Computed values

Al3AsGaP3 (Pmm2, #25) by optB88-vdW → average volume per atom 21.4 Å³ per atom
KScTe2 (R-3m) by PBEsol → lowest zone-centre optic mode frequency (negative when imaginary) 92.82 1/cm
TiPdGe (F-43m) by LDA → effective mass of electrons 1.17 m0
Cd2ZnSeTe2 (I-4m2), on the lattice of Hg2ZnSeTe2 by r2SCAN → lowest zone-centre optic mode frequency (negative when imaginary) 41.35 1/cm
Al2Si2Y (C2/m, #12) by r2SCAN → average volume per atom 17.9 Å³ per atom [experimental value: Al2Si2Y (P-3m1): volume = 20.06 Å³/atom (diffraction)]
Ga3In3N8Sc2 (P3m1, #156) by PET-MAD-S 1.6 (machine-learned potential) → shear modulus (VRH average) 62.79 GPa, Hill-averaged Young's modulus 165.7 GPa, elastic constant C11 243.1 GPa, elastic constant C12 110.6 GPa, elastic constant C13 105.4 GPa, elastic constant C33 250.7 GPa
As6Ga5In (P3m1, #156) by PBEsol+D3 (remark: doubtful: the gap is so narrow that the bands may be crossed or inverted) → calculated minimum direct energy gap 0.044 eV
FI2KSn (P2_1/m, #11) by r²SCAN+D3(BJ) (remark: without LO-TO splitting) → highest Γ-point phonon frequency 409 1/cm
Sr4As2ClBr (P2/m), +1% biaxial strain in the (100) plane by PBEsol → calculated minimum direct energy gap 1.289 eV
Ag3Pt (Pm-3m, #221), at 8 GPa by r2SCAN → lowest zone-centre optic mode frequency (negative when imaginary) 124.2 1/cm
GaInLu2N5Sc (Imm2, #44) by PBEsol → average volume per atom 11.9 Å³ per atom
ordered Mg0.5Cd0.5O (R-3m, #166) by r2SCAN → bulk modulus 156 GPa